According to r2SCAN meta-GGA, GaAl2PAs2 (space group I-4m2, #119) (uniaxial strain ∥ [001]: +1%) has a unit-cell edge length a of 3.955 angstrom, a lattice parameter c of 16.94 angstrom, a theoretical density of 3.816 g cm⁻³, a mean NN distance of 2.421 angstrom, a minimum distance from P to its nearest neighbors of 2.395 angstrom and a maximum first-shell P–neighbour separation r_max of 2.395 angstrom.

According to rVV10, N (space group C2/c, #15) (at 4 GPa) has a unit-cell edge length a of 5.549 angstrom, a length of lattice vector b of 3.482 angstrom, a lattice parameter c of 6.363 angstrom, a theoretical density of 1.629 g cm⁻³, a mean NN distance of 1.103 angstrom and a minimum distance from N to its nearest neighbors of 1.103 angstrom. When N (solid) at ambient pressure is measured, the density is 1.03 g/cm³ (frozen solid).

At the r2SCAN meta-GGA level, D022 VPt3 (space group I4/mmm, #139) shows a unit-cell edge length a of 3.861 angstrom, a lattice parameter c of 7.904 angstrom, a theoretical density of 17.93 g cm⁻³, a mean NN distance of 2.730 angstrom, a minimum distance from V to its nearest neighbors of 2.730 angstrom and a maximum first-shell V–neighbour separation r_max of 2.762 angstrom. In experiments on it, a = 3.86 Å (TiAl3 type (DO22)).

At the r2SCAN meta-GGA level, L21 Co2MnGa shows a unit-cell edge length a of 5.677 angstrom, a theoretical density of 8.803 g cm⁻³ and a mean NN distance of 2.458 angstrom. When Co2MnGa (Fm-3m) is measured, a = 5.77 Å (L21, 298 K).

At the r2SCAN meta-GGA level, LaRuGe (space group P4/nmm, #129) shows a unit-cell edge length a of 4.340 angstrom, a lattice parameter c of 7.074 angstrom, a theoretical density of 7.793 g cm⁻³, a mean NN distance of 2.703 angstrom and a mean Ge–neighbor distance (4 nearest neighbors) of 2.519 angstrom.

At the r2SCAN meta-GGA level, Ag4Zn2InGa (space group Cmmm, #65) shows a unit-cell edge length a of 5.827 angstrom, a length of lattice vector b of 7.905 angstrom, a lattice parameter c of 5.917 angstrom, a theoretical density of 9.099 g cm⁻³, a mean NN distance of 2.857 angstrom and a minimum distance from Zn to its nearest neighbors of 2.847 angstrom.

At the r2SCAN meta-GGA level, In2Au2Sn (space group P-3m1, #164) shows a unit-cell edge length a of 4.567 angstrom, a lattice parameter c of 6.583 angstrom, a theoretical density of 10.37 g cm⁻³ and a mean NN distance of 2.821 angstrom.

At the r2SCAN meta-GGA level, TiPt8 (space group I4/mmm) shows a unit-cell edge length a of 8.350 angstrom, a lattice parameter c of 3.912 angstrom, a theoretical density of 19.59 g cm⁻³ and a mean NN distance of 2.726 angstrom. Experiment gives it a = 8.312, c = 3.897 Å (diffraction).

According to r2SCAN meta-GGA, BaAg2TiF8 (space group P2/m, #10) (at 4 GPa) has a unit-cell edge length a of 4.399 angstrom, a length of lattice vector b of 7.585 angstrom, a lattice parameter c of 5.262 angstrom, a theoretical density of 5.336 g cm⁻³, a mean NN distance of 2.080 angstrom and a minimum distance from Ba to its nearest neighbors of 2.574 angstrom.

At the r2SCAN meta-GGA level, SrPtCuZn (space group R3m, #160) (uniaxial strain ∥ [1-100]: +0.8%) shows a unit-cell edge length a of 4.363 angstrom, a lattice parameter c of 15.75 angstrom, a theoretical density of 7.943 g cm⁻³, a mean NN distance of 2.638 angstrom, a minimum distance from Sr to its nearest neighbors of 2.953 angstrom and a maximum first-shell Sr–neighbour separation r_max of 3.727 angstrom.

According to r2SCAN meta-GGA, MgCd4S2Se3 (space group Imm2) (+3% biaxial strain in the (001) plane) has a unit-cell edge length a of 4.366 angstrom, a length of lattice vector b of 4.375 angstrom, a lattice parameter c of 28.44 angstrom, a theoretical density of 4.738 g cm⁻³, a mean NN distance of 2.583 angstrom and a minimum distance from Cd to its nearest neighbors of 2.571 angstrom.

At the HSE06 hybrid DFT level, BaGaAlSe4 (space group P4/nbm, #125) shows a unit-cell edge length a of 8.120 angstrom, a lattice parameter c of 6.240 angstrom, a theoretical density of 4.440 g cm⁻³, a mean NN distance of 2.548 angstrom, a minimum distance from Al to its nearest neighbors of 2.398 angstrom and a maximum first-shell Al–neighbour separation r_max of 2.398 angstrom.